Simulation summary

OFR2 run on Pd8Ag (I4/mmm) finished: electronic density of states near the Fermi level (within about 0.2 eV) = 1.790 states/eV per atom
OFR2 run on FeIrCo4 (Pmmm) (remark: not the ground state) finished: electronic density of states near the Fermi level (within about 0.2 eV) = 1.218 states/eV per atom, degree of spin polarisation around EF = -31.54 %, highest spin magnetic moment among all atomic sites = 2.647 μ_B
DFT-PBEsol run on Hf3Pt2PdZnIn2 (Amm2), (010) surface, 12.9 Å film finished: electronic density of states near the Fermi level (within about 0.2 eV) = 0.696 states/eV per atom
DFT (LDA) run on Cu₂LaSrSb₂(112̄0) surface (#164), 4.4 Å film finished: electronic density of states near the Fermi level (within about 0.2 eV) = 0.709 states/eV per atom
r2SCAN+SOC run on InAu₃Sb₂(110) surface (#139), 8.4 Å film (remark: doubtful) finished: electronic density of states near the Fermi level (within about 0.2 eV) = 0.415 states/eV per atom
DFT-PBEsol run on Ni₆Pd₂N(111) surface (#225), 16.9 Å film finished: electronic density of states near the Fermi level (within about 0.2 eV) = 1.368 states/eV per atom
vdW-DF3-opt1 run on Al₂Ir₃Mo(110) surface (#123), 8.1 Å film finished: electronic density of states near the Fermi level (within about 0.2 eV) = 0.724 states/eV per atom
DFT-r2SCAN run on Pd₂Co (#12) finished: electronic density of states near the Fermi level (within about 0.2 eV) = 0.769 states/eV per atom, degree of spin polarisation around EF = -68.68 %, highest spin magnetic moment among all atomic sites = 2.264 μ_B
GAM run on UAu2 (P6/mmm) (remark: not the ground state) finished: electronic density of states near the Fermi level (within about 0.2 eV) = 1.788 states/eV per atom, average Fermi velocity = 2.002 10⁵ m/s, degree of spin polarisation around EF = 57.24 %, highest spin magnetic moment among all atomic sites = 2.970 μ_B; vs experimental value: ordered moment 1 μB (for U, 2 K, magnetometry and neutron diffraction)
DFT-PBEsol run on Cu₂NiRh(100) surface (#119), 5.5 Å film finished: electronic density of states near the Fermi level (within about 0.2 eV) = 1.415 states/eV per atom, degree of spin polarisation around EF = -37.62 %, highest spin magnetic moment among all atomic sites = 0.597 μ_B
SCAN+rVV10 run on CrIr4, (110) film, about 8 Å thick ({210} on the underlying cubic axes), with Au for the outermost Ir finished: electronic density of states near the Fermi level (within about 0.2 eV) = 0.826 states/eV per atom, degree of spin polarisation around EF = 25.00 %, highest spin magnetic moment among all atomic sites = 2.689 μ_B
MS-B86bl run on PtPd₂Ge₂(010) surface (#36), 20.4 Å film finished: electronic density of states near the Fermi level (within about 0.2 eV) = 0.291 states/eV per atom
rMGGAC run on RuB₂, film with its surfaces parallel to the (110) planes, about 7 Å thick finished: electronic density of states near the Fermi level (within about 0.2 eV) = 0.325 states/eV per atom
DFT (LDA) run on Cu₂Co(110) surface (#10), 8.5 Å film finished: electronic density of states near the Fermi level (within about 0.2 eV) = 1.095 states/eV per atom, degree of spin polarisation around EF = -72.88 %, highest spin magnetic moment among all atomic sites = 1.690 μ_B
DFT-PBEsol run on W3B2 (P4/mbm), (101) surface, 5.6 Å film finished: electronic density of states near the Fermi level (within about 0.2 eV) = 0.550 states/eV per atom
DFT-r2SCAN run on VWRu (P4/nmm), (100) surface, 7.6 Å film finished: electronic density of states near the Fermi level (within about 0.2 eV) = 0.904 states/eV per atom